{"formula": "PtTe2", "sg": "P-3m1", "xc": "r2SCAN+rVV10", "density of states within about 0.2 eV of the Fermi energy [states/eV per atom]": 0.383, "average vF [10⁵ m/s]": 5.450}
{"formula": "Zn2Al3InSe8", "sg": "C2", "xc": "GGA-PBEsol", "CBM effective mass [m₀]": 0.16}
{"formula": "In3GaN4", "sg": "Cm", "case": "+2.4% biaxial strain parallel to (100), zero out-of-plane strain", "xc": "GGA-PBEsol", "remark": "doubtful", "total energy per atom referenced to zero strain [meV per atom]": 16.06}
{"formula": "Sc2InAlN4", "sg": "P2/m", "case": "+0.75% uniaxial strain along [001]", "xc": "LDA", "CBM effective mass [m₀]": 0.50}
{"formula": "B3P2Sb", "sg": "Imm2", "xc": "GGA-PBE", "S-wave velocity of the polycrystalline material [km/s]": 5.387, "θD^el [K]": 736.7}
{"formula": "Sr6SiGeO2", "sg": "Pmma", "case": "Pmma configuration, 67% heteroatomic pairs", "xc": "PBE+D3", "remark": "doubtful: it includes the strain energy of another functional's geometry", "E_form [eV/atom]": -1.41}
{"formula": "PbSi3C2Ge2", "sg": "P3m1", "xc": "SCAN", "remark": "doubtful: it includes the strain energy of another functional's geometry", "E_form [eV/atom]": 0.18}
{"formula": "MoSeTe", "case": "nanosheet, εyy = +1.5%, other strain components zero, y in-plane and ⊥ shortest lattice vector", "xc": "HSE06@PBE", "remark": "doubtful", "E_vac − E_VBM [eV]": 5.58}
{"formula": "FeSb2", "sg": "Pa-3", "xc": "r²SCAN", "remark": "doubtful: it includes the strain energy of another functional's geometry", "E_form [eV/atom]": 0.27, "expt.": "FeSb2 (Pnnm): formation enthalpy = -15.1 kJ/mol (298 K)"}
{"formula": "HfTa3C4", "sg": "Pm-3m", "xc": "GGA-PBE", "E_form [eV/atom]": -0.75}
{"formula": "2H-barium manganese trioxide", "sg": "P6_3/mmc", "case": "(10-10)-plane biaxial strain: -1%", "xc": "GGA-PBEsol", "remark": "not the ground state", "volume [Å3/atom]": 13.3, "expt.": "unstrained BaMnO3 (P63/mmc): volume = 13.54 Å³/atom (diffraction)"}
{"formula": "GaAl3N4", "sg": "P-43m", "case": "+2% biaxial strain parallel to (001), zero out-of-plane strain", "xc": "r²SCAN", "total energy per atom referenced to zero strain [meV per atom]": 11.40, "average in-plane stress (tensile positive) [GPa]": 8.511}
{"formula": "Ta3VO10", "sg": "Pm", "case": "at 2 GPa", "xc": "mBJ", "calculated Eg^dir [eV]": 1.846}
{"formula": "BaSrTiZrO6", "sg": "F-43m", "case": "(001)-plane biaxial strain: -2.4%", "xc": "r²SCAN", "remark": "doubtful", "harmonic mean of the directional hole effective masses [m₀]": 1.198}
{"formula": "α′-Ag3In", "sg": "Pm-3m", "xc": "rev-vdW-DF2", "volume [Å3/atom]": 18.4, "expt.": "volume = 17.79 Å³/atom (diffraction)"}
{"formula": "NbP (niobium monophosphide)", "sg": "F-43m", "xc": "PET-MAD-S 1.6 (machine-learned potential)", "E_form [eV/atom]": -0.18}